Computed values

| formula | symmetry | method | average volume per atom [Å3/atom] | measured |
|---|---|---|---|---|
| Sc4SbTe3 | P63/mmc | r2SCAN | 25.7 | - |
| Ga2Fe3Si4 | Cmcm | r2SCAN | 12.3 | - |
| Y4CeS7 | Cm | r2SCAN | 23.4 | - |
| MoY2O6 | P4_2/mnm | r2SCAN | 13.5 | MoY2O6 (C2/c): volume = 12.70 Å³/atom (diffraction) |
| Be8Ru3Ti | P3m1 | r2SCAN | 9.7 | - |
| NiPdSi2 | P21/m | r2SCAN | 13.4 | - |
| In2Sb2Te5 | P-3m1 | vdW-DF-cx | 30.8 | - |
| CuZr2GeSi3 | Cmcm | r2SCAN | 16.3 | - |
| La2Pt | P4/mmm | r2SCAN | 34.4 | - |
| Cs2V5O13 | I4mm | r2SCAN | 17.9 | - |
| ThAl2 | Fd-3m | r2SCAN | 21.6 | ThAl2 (P6/mmm): volume = 23.13 Å³/atom (diffraction) |
| RhCr3N | Pm-3m | r2SCAN | 12.1 | - |
| MgFe2O(PO4)2 | Pnma | r2SCAN+U | 11.4 | - |
| SnSc3B | Pm-3m | r2SCAN | 20.1 | volume = 19.10 Å³/atom (diffraction) |
| Zn4CdSe4S | Imm2 | r2SCAN+rVV10 | 22.9 | - |
| Hf2Bi | C2/m | r2SCAN+D4 | 23.3 | - |